According to LAK, YPb₃ [Pm-3m, cubic] (remark: doubtful) has a density of states within about 0.2 eV of the Fermi level of 0.558 states/eV per atom and a mean Fermi velocity of 5.973 10⁵ m/s.
According to HSEsol, cubic Laves phase PuRh₂ has a volume of 16.9 Å³ per atom. Measurements on it find a volume of 17.49 Å³/atom (diffraction).
According to vdW-DF-cx, ZrIr₆Al [P4/mmm, tetragonal] (+2% uniaxial deformation along [001], cell otherwise fixed) has a density of states within about 0.2 eV of the Fermi level of 0.905 states/eV per atom.
At the LDA level, UFeS3 [Cmcm] (+0.8% uniaxial strain along [001]) shows a density of states within about 0.2 eV of the Fermi level of 1.372 states/eV per atom, a spin polarisation near the Fermi level of 85.24 %, a largest spin moment on one atom of 1.562 μB, an energy relative to the unstrained cell of 0.422 meV/atom and a uniaxial stress, positive in tension of 0.963 GPa.
According to PET-OMat-S (machine-learned potential), Li2CdSTe [P3m1] has a volume of 22.8 Å³ per atom.
At the r2SCAN level, ZrHf₂SiC₄ [R3m, rhombohedral] (keeping the ZrNb₂SiC₄ lattice) shows a mean distance to the nearest neighbour of 2.203 Å and a mean distance from the Hf site to its 6 nearest neighbours of 2.260 Å.
According to PBEsol, Zr₂MoGe₂ [P4/mbm, tetragonal] has a density of states within about 0.2 eV of the Fermi level of 0.334 states/eV per atom, a shear modulus (Hill average) of 96.56 GPa, a Young's modulus (Hill average) of 242.7 GPa, an elastic constant C13 of 103.1 GPa, an elastic constant C33 of 251.2 GPa and an elastic constant C44 of 125.4 GPa.
According to rigid-ion Morse (force field), BaAl₂Sn₂O₈ [P-3, trigonal] has a lowest optical phonon at the zone centre (negative if imaginary) of 67.61 cm⁻¹.